We ran r²SCAN on L10 iron platinum [P4/mmm, #123] and found that its cell spin magnetic moment is 56.67 μ_B and its highest spin magnetic moment among all atomic sites is 3.281 μ_B. Measurements on it find an ordered moment of 2.8 μB (for Fe, by neutron diffraction, on a bulk sample).
When the neutral Nb self-interstitial in YNbO4 (yttrium orthoniobate) [P2/c, #13] (24 atoms/cell) is calculated with PBEsol, the cell spin magnetic moment is 0.989 μ_B and the highest spin magnetic moment among all atomic sites is 0.234 μ_B.
We ran PBEsol on Na substituting for Mg in Mg2AgAlS4 [I-42m] (1 in 10) and found that its cell spin magnetic moment is 0.918 μ_B and its highest spin magnetic moment among all atomic sites is 0.058 μ_B.
When a neutral As-site vacancy (site 3 of 5) in ordered Ga0.125Al0.875As [Amm2, #38] (64 atoms/cell) is calculated with TASK, the cell spin magnetic moment is 1 μ_B and the highest spin magnetic moment among all atomic sites is 0.080 μ_B.